Computed values

Compound	Space group	Case	Theory	Remark	Result	experiment
diamond-cubic germanium	-	(311)-oriented surface, 8.7 Å slab, dangling bonds saturated with H	PBE	-	calculated smallest valence-to-conduction band gap at the same k-point 1.304 eV	-
Nb6AsP5	Imm2	(010) surface, 5.0 Å film	PBEsol	-	work function 4.5 eV	-
monoclinic Ga2In4Se5S	Cm	two-dimensional crystal, 2-layer	r2SCAN+D4	doubtful	VBM depth below vacuum 5.8 eV	-
cubic rubidium hexachlorotellurate	Fm-3m	-	LDA	-	atomic volume 27 Å³/atom	volume 29.66 Å³/atom (diffraction)
rhombohedral Zn2PI	R3m	(11-20)-oriented surface, 6.0 Å thick layer	PBE	doubtful: it includes the strain energy of another functional's geometry	E_surf 0.3 J/m²	-
scheelite thorium germanate	-	(001)-oriented surface, 14.3 Å thick layer	r2SCAN	-	VBM depth below vacuum 7.0 eV	-
monoclinic AlSc2N3	C2/c	(010)-oriented surface, 9.3 Å thick layer	PBEsol	-	E_vac − E_CBM 3.3 eV	-
cubic ordered Na3OBr0.5Cl0.5	Fm-3m	neutral Na-site vacancy, calculated in a cell of 40 atoms	PBEsol	-	total magnetic moment per cell 0.999 Bohr magnetons; largest local spin magnetic moment μ_spin 0.255 Bohr magnetons	-
baddeleyite-type titania	P21/c	(001)-oriented surface, 7.5 Å thick layer	PBE	-	VBM depth below vacuum 7.6 eV	TiO2 (P42/mnm): ionisation energy 7.36 eV (single crystal, (001) face, photoelectron spectroscopy)
orthorhombic ordered Sn0.25Si0.5Ge0.25O2	Pmmm	-	r2SCAN	doubtful: it includes the strain energy of another functional's geometry	mixing enthalpy with respect to Pmmm SnSi3O8 and Pmmm SnGe3O8 40.47 meV atom⁻¹	-
nevskite (bismuth monoselenide)	-	neutral Bi-site vacancy (site 2 of 3), Bi-rich limit, 36-atom supercell	PET-MAD-S 1.6 (machine-learned potential)	doubtful: it includes the strain energy of another functional's geometry	formation enthalpy 1.5 eV	-
rock-salt SnTe	Fm-3m	neutral Te vacancy, 32-atom cell	AM05	-	calculated energy gap between occupied and unoccupied states 0.000 eV	-